crystal & symmetry & case & measured & method & remark & result \\
\hline
HfTiO4 & Pmn21 & +3.38% shear strain between [001] and [010] & - & DFT (PBE) & - & mean distance to the nearest neighbour 1.898 Å; shortest distance from O to its first shell of neighbours 1.799 Å; longest distance from O to its first shell of neighbours 2.092 Å \\
NbTaSe$_3$ & #11 & under an applied pressure of 4 GPa & - & PET-MAD-S 1.6 (machine-learned potential) & - & volume 20 Å³ per atom \\
Ni$_4$CoSi$_{10}$ & #139 & - & - & PET-OMat-S (machine-learned potential) & - & lowest optical phonon at the zone centre (negative if imaginary) 80.93 cm⁻¹ \\
ordered Si$_{0.5}$Sn$_{0.5}$ & #8 & under biaxial strain of -2% in the (010) plane & - & DFT (PBE) & - & volume 27 Å³ per atom \\
ordered PbS$_{0.5}$Se$_{0.5}$ & #15 & - & - & PBEsol0 & doubtful: it includes the strain energy of another functional's geometry & energy relative to the C2/m order -0.005 meV/atom \\
beta-beryllia & - & under biaxial strain of -2% in the (001) plane & unstrained BeO (P63mc): band gap 10.6 eV & PBEsol+D3 & - & computed band gap 7.3 eV \\
ScCuAsCl & #160 & - & - & PBE+D3(BJ) & doubtful & density of states within about 0.2 eV of the Fermi level 0.666 states/eV per atom \\
C49 TiSi2 & Cmcm & - & TiSi2 (Fddd): volume 14.14 Å³/atom (diffraction) & SevenNet-l3i5 (machine-learned potential) & - & volume 14 Å³ per atom \\
ordered Mg$_{0.5}$Zn$_{0.5}$F$_2$ & #141 & under an applied pressure of 7.5 GPa & - & HSE06@PBE & - & computed smallest direct gap 6.944 eV \\
MgZnGe2O6 & R3 & +1.2% uniaxial strain along [11-20] & - & MACE-MPA-0 (machine-learned potential) & - & energy relative to the unstrained cell 1.128 meV/atom; uniaxial stress, positive in tension 2.955 GPa \\
Mo$_2$Nb & #164 & - & - & DFT (PBE) & - & volume 17 Å³ per atom \\
VReS4 & - & 2D slab, uniaxial ε = +3% along the shortest lattice translation & - & DFT (PBE) & - & transverse strain in the plane -0.735 % \\
ordered Ta$_{1.5}$Nb$_{1.5}$Sn & #25 & ε_[100] = +1%, uniaxial & - & DFT (PBEsol) & - & density of states within about 0.2 eV of the Fermi level 1.200 states/eV per atom; energy relative to the unstrained cell 1.388 meV/atom; uniaxial stress, positive in tension 2.092 GPa \\
NiCoSi$_4$ & #166 & under biaxial strain of -1% in the (10-10) plane & - & GFN1-xTB (tight binding) & - & volume 14 Å³ per atom \\
NiRu$_2$ & #164 & - & - & WC & - & density of states within about 0.2 eV of the Fermi level 1.425 states/eV per atom; mean Fermi velocity 3.620 10⁵ m/s \\
VMg$_2$O$_4$ & #227 & - & - & MACE-MPA-0 (machine-learned potential) & - & volume 11 Å³ per atom \\
RuRh & P2/m & - & - & DFT (PBE) & - & volume 14 Å³ per atom \\
TiHfBiLiO$_6$ & #216 & - & - & DFT (PBEsol) & - & density 7.256 g/cm³; mean distance to the nearest neighbour 2.107 Å; lattice constant a 7.898 Å; mean distance from the Li site to its 12 nearest neighbours 2.793 Å \\
TiCaO$_2$Te & #123 & - & - & GW (G₀W₀@PBE) & - & computed smallest direct gap 1.607 eV \\
Al3As2Sb & P3m1 & - & - & DFT (PBE) & - & transverse speed of sound in a polycrystal 3.073 km/s; elastic Debye temperature 343.8 K \\
Ti$_2$ZrPb$_3$O$_9$ & #123 & - & - & PBE+U & - & lowest optical phonon at the zone centre (negative if imaginary) -166.1 cm⁻¹ \\
rock-salt HfN & Fm-3m & - & - & PW91 & - & density of states within about 0.2 eV of the Fermi level 0.312 states/eV per atom; mean Fermi velocity 10.67 10⁵ m/s \\
LaYScAlO6 & R3 & +0.8% biaxial strain in the (10-10) plane & - & r2SCAN meta-GGA & doubtful & hole mass (harmonic mean over directions) 1.096 m_e \\
Al5SbAs4 & R3m & - & - & PBEsol+D3(BJ) & - & volume 24 Å³ per atom \\
MgSnO$_2$ & #99 & - & - & optB88-vdW & - & formation energy -2.0 eV per atom \\
Al$_5$Ta$_3$ & #47 & (001)-plane biaxial strain: +2%, cell clamped out of plane & - & LAK & - & density of states within about 0.2 eV of the Fermi level 0.462 states/eV per atom \\
KTaO3 & Pm-3m & -2% biaxial strain in the (001) plane & unstrained KTaO3 (Pm-3m): volume 12.69 Å³/atom (298 K, diffraction) & DFT (PBEsol) & - & volume 12 Å³ per atom \\
tetragonal WMoCuAl$_{5}$ & P4/mmm & sheared by +0.75% between the [110] and [001] axes & - & DFT (PBEsol) & - & density of states within about 0.2 eV of the Fermi level 0.118 states/eV per atom; energy relative to the unstrained cell 0.280 meV/atom; shear stress 0.836 GPa \\
LaScAl2O6 & R32 & - & - & LAK & - & hole mass (harmonic mean over directions) 1.058 m_e \\
GaWPt$_2$ & #225 & - & - & DFT (PBEsol) & - & computed band gap 0.0 eV \\
NbNa$_3$O$_8$ & #121 & under biaxial strain of -1% in the (001) plane & - & DFT (PBE) & doubtful & electron effective mass 1.77 electron masses \\
cubic perovskite lead metastannate & #221 & - & PbSnO3 (Fd-3m): band gap 2.8 eV (powder, UV-vis diffuse reflectance) & DFT-LDA & - & computed smallest direct gap 1.897 eV \\